Q: What does HSEsol give for a sheet of GaSe (+1.6% uniaxial strain along a shortest lattice vector, other dimensions held)?
A: The calculated energy gap is 2.8 eV.

Q: What does TPSS give for Sn₂PbSrO₆ (P4/mmm) (constrained to the CaPbSn₂O₆ lattice)?
A: The calculated energy gap is 1.9 eV.

Q: What does PBEsol give for Ga₈N₅As₃ (P3m1)?
A: The calculated energy gap is 0.0 eV.

Task: estimate the LDA result for L12 MnNi3 (Pm-3m) (+2% uniaxial strain along [111]).
Answer: calculated energy gap 0.0 eV
In the lab, unstrained MnNi3 (ordered fcc, Pm-3m) shows a band gap of 0 eV (metallic, no gap).

Task: estimate the r2SCAN result for SnSi3C (C2/m).
Answer: calculated energy gap 0.0 eV

Task: estimate the HSE06@PBE result for AlIn₂As₃ (I4̄m2).
Answer: calculated energy gap 1.0 eV

Q: What does PBEsol give for ordered Cs₀.₅Rb₁.₅Se₃ (Cm) (biaxially strained by -1.5% in the (001) plane)?
A: The calculated energy gap is 0.7 eV.

Task: estimate the PBE0+D4 result for Cu₂CsBr₃ (Cmcm) (biaxially strained by -3.6% in the (001) plane).
Answer: calculated energy gap 4.1 eV
In experiments on unstrained Cu2CsBr3 (Cmcm), the optical gap is 3.89 eV (powder, photoluminescence excitation peak at room temperature).

Task: estimate the PBEsol result for Ti₂ZrN₃ (P2/m) (uniaxial [010] strain of -1.2%).
Answer: calculated energy gap 0.0 eV

Task: estimate the RPBE result for NbTiC₂ (R3̄m).
Answer: calculated energy gap 0.0 eV

Q: What does LDA give for fluorite zirconium oxide?
A: The calculated energy gap is 3.3 eV.
Experimentally, it has a band gap of 5.8 eV (cubic fluorite, indirect).

Q: What does HSE06@PBE give for calcium pyrotantalate (Ca₂Ta₂O₇) (Fd3̄m)?
A: The calculated energy gap is 4.3 eV.

Task: estimate the HSE06 result for ScNbO4 (P-4m2).
Answer: calculated energy gap 3.3 eV
In experiments on ScNbO4 (P2/c), the optical gap is 4.8 eV (from a fit with excitons, not a Tauc plot, at room temperature, by diffuse reflectance, on a powder).

Task: estimate the WC result for FeB (Pnma) (-2.4% uniaxial strain along [010]).
Answer: calculated energy gap 0.0 eV
Experimentally, unstrained FeB (Pnma) has a band gap of 0 eV (a metal, no gap).

Task: estimate the HSE06@PBE result for GaAlAsSb (P3m1) (+2% biaxial strain in the (0001) plane, other dimensions held).
Answer: calculated energy gap 0.7 eV

Q: What does B3LYP give for ScCuCs₂Cl₆ (P3̄m1)?
A: The calculated energy gap is 3.8 eV.